GeSi7 (P-43m), -2.25% biaxial strain in the (001) plane
functional: SCAN
remark: without LO-TO splitting
highest phonon wavenumber at q = 0 (without LO–TO splitting): 525 cm⁻¹

galena (PbS) (Fm-3m), -1.5% biaxial strain in the (001) plane
functional: DFT (PBE)
remark: doubtful; without LO-TO splitting
highest phonon wavenumber at q = 0 (without LO–TO splitting): 82 cm⁻¹
expt.: unstrained PbS (Fm-3m): highest zone-centre phonon 65.04 cm⁻¹ (300 K, zone-centre TO phonon)

monoclinic Al4PAs2Sb (Pm)
functional: DFT (PBE)
remark: without LO-TO splitting
highest phonon wavenumber at q = 0 (without LO–TO splitting): 392 cm⁻¹

chalcopyrite ZnGeAs2 (I-42d), -2% uniaxial strain along [001]
functional: DFT (PBE)
remark: without LO-TO splitting
highest phonon wavenumber at q = 0 (without LO–TO splitting): 259 cm⁻¹
expt.: unstrained ZnGeAs2 (I-42d): highest zone-centre phonon 276 cm⁻¹ (room-temperature micro-Raman)

trigonal Rb4TiPtCl12 (P-3m1)
functional: PET-MAD-S 1.6+D3(BJ) (machine-learned potential)
remark: without LO-TO splitting
highest phonon wavenumber at q = 0 (without LO–TO splitting): 360 cm⁻¹

antifluorite Na2O, uniaxial ε_[111] = +2.4%, ε⊥ = 0
functional: DFT (PBE)
remark: without LO-TO splitting
highest phonon wavenumber at q = 0 (without LO–TO splitting): 264 cm⁻¹

KLaSn2O6 (Fm-3m)
functional: MACE-MPA-0+D3(BJ) (machine-learned potential)
remark: without LO-TO splitting
highest phonon wavenumber at q = 0 (without LO–TO splitting): 812 cm⁻¹

WMoS2Se2, free-standing 2D crystal
functional: Stillinger-Weber (force field)
remark: without LO-TO splitting
highest phonon wavenumber at q = 0 (without LO–TO splitting): 466 cm⁻¹